| Compound | Space group | Case | measured | Theory | Remark | Result |
|---|---|---|---|---|---|---|
| MgOsSi | Pnma | (001) surface | - | PET-MAD | - | non-dissociative N₂ adsorption energy for structures optimised and evaluated with a machine-learning interatomic potential -0.69 eV |
| TaO2Cl | Cmcm | - | - | r²SCAN+rVV10 | - | atomic volume 15.8 Å3/atom |
| AlGaAs₂ on GaInAs₂ (ε = −1%) with cation-first stacking | - | - | - | VASP (LAK) | positive if it keeps its carrier in the second material | VBO 0.264 eV; CBM offset 0.458 eV |
| VV⁰ in 3C-SiC at (+2, +2, +1.5)% strain | - | - | - | r²SCAN with broken-symmetry determinants | - | triplet-to-singlet excitation energy 0.19 eV |
| TiC/HfO₂ (3 nm)/SiO₂ (0.7 nm) gate stack with 3 vacancies in the oxygen plane, 4 vacancies in the contact plane and 2 O in the second plane | - | - | - | PBEsol interface line-up with HSE06 oxide band edges | - | WF_eff 4.71 eV |
| Y₂CaSe₄ | R3̄m | - | Y2CaSe4 (Yb3Se4 type): density 4.47 g/cm³ (X-ray) | HSE06+D3 | - | calculated smallest direct gap 3.05 eV; crystallographic density Dx 4.82 g/cm^3; energy relative to competing phases 91 meV per atom |
| ATS-structured BPO₄ at a temperature of 470 K and a pressure of 2 bar | - | pure SF₆ gas | - | Our DFT code (PBE-D4) | - | activation barrier for intracrystalline diffusion 0.263 RT |
| Ga₃RhNi₃Ge(101̄1) surface | R3 | - | - | DFT-r2SCAN | - | CH₄ adsorption energy ΔE_ads in the molecular state from r2SCAN -0.07 eV |
| B in the Si(001) surface at a strain of +4% and Sb chemical potential Δμ = −0.31 eV | - | - | - | VASP (PBE) | - | surface-clearing potential -1.01 eV; distance in μ from phase coexistence 0.57 eV; energy change on segregation 0.112 eV |
| AlNd₂O₃N | I4mm | - | - | DFT-r2SCAN | - | E_form -3.04 eV/atom |
| SnTi₃LaSb₃ | Fmmm | - | - | DFT-r2SCAN | - | E_form -0.75 eV/atom |
| ATS-structured SiO₂ at a temperature of 330 K and a pressure of 3 bar | - | - | - | PBE-D3(BJ) | - | energy relative to quartz 10.2 kJ/mol per T |
| AlW | P4/nmm | - | - | DFT-PBE | - | net magnetization 0.00 μB per atom |
| CN-terminated Si-face 3C-SiC(111) under −1% strain | - | - | - | DFT-PBEsol | counted from the hydrogen-terminated face | induced surface stress -3.16 N/m |
| NbEuF₆ | P1̄ | - | - | DFT-r2SCAN | - | E_form -3.58 eV/atom |
| GaP with 20% InP, doped with 10^17 cm⁻³ Be, grown at 850 °C with anion share 0.5 and 10^−1 bar of hydrogen, annealed at 550 °C | - | - | - | VASP (PBEsol) | - | log₁₀ of the hole density in cm⁻³ 16.98; acceptor ionization energy EA 0.0380 eV; log10 of the compensating charge density in e/cm³ 12.77; solute supersaturation Δμ -1.01 eV |
| magnesia | Fm3̄m | - | volume 9.33 Å³/atom (298 K, diffraction) | DFT-r2SCAN | - | atomic volume 9.3 Å3/atom |
| 4H-SiC crystal grown in hydrogen (10^−4 bar, 1600 °C, anion share 1) with Al incorporated at 10^18.1 cm⁻³ and then heat-treated at 1600 °C | - | - | - | Our DFT code (r²SCAN) | hydrogen from H2 or its compound with the anion, whichever gives it the lower chemical potential; an upper limit | log10 of the compensating charge density in e/cm³ 12 |
| KAg2AcCl6 | P-1 | - | - | r²SCAN+rVV10 | - | E_form -1.90 eV/atom |
| Pd₂Nd₂Ca | C2/m | - | - | DFT-r2SCAN | 4f moments left out | net magnetization 0.11 μB per atom |
| Tl2TiO3 | Cmc21 | - | - | DFT-r2SCAN | - | E_form -2.00 eV/atom |
| +1.5% strained Pt/Re/Ru(0001) at 220 °C | - | - | - | RPBE | - | d-band centroid -2.85 eV; minimum exchange energy with the second layer 0.34 eV; adsorption energy of CO -1.01 eV |
| orthorhombic tin(II) sulfide | Pnma | - | band gap 1.09 eV (orthorhombic, 300 K) | DFT-HSE06 | - | calculated bandgap 1.18 eV |
| Zn2GaSe3Br | P1 | - | - | r²SCAN+rVV10 | - | atomic volume 24.4 Å3/atom |